Simulation summary

tetragonal KHF2 [I4/mcm, No. 140] was studied in PET-OMat-S+D3(BJ) (machine-learned potential), where its mean atomic volume equals 14 Å^3/atom. Experiment gives it a volume of 13.68 Å³/atom (diffraction). Within DFT-PBEsol, cubic KAlO2 [Fd-3m, No. 227] is found to have a mean atomic volume of 16 Å^3/atom. In the lab, KAlO2 (Pbca) shows a volume of 14.35 Å³/atom (diffraction). Within DFT-PBE, orthorhombic SnGe2N4 [Imma, No. 74] is found to have a mean atomic volume of 11 Å^3/atom. Within PET-OMat-S (machine-learned potential), B3 MgS is found to have a B0 of 55 GPa. As measured, MgS (Fm-3m) has a bulk modulus of 78.9 GPa.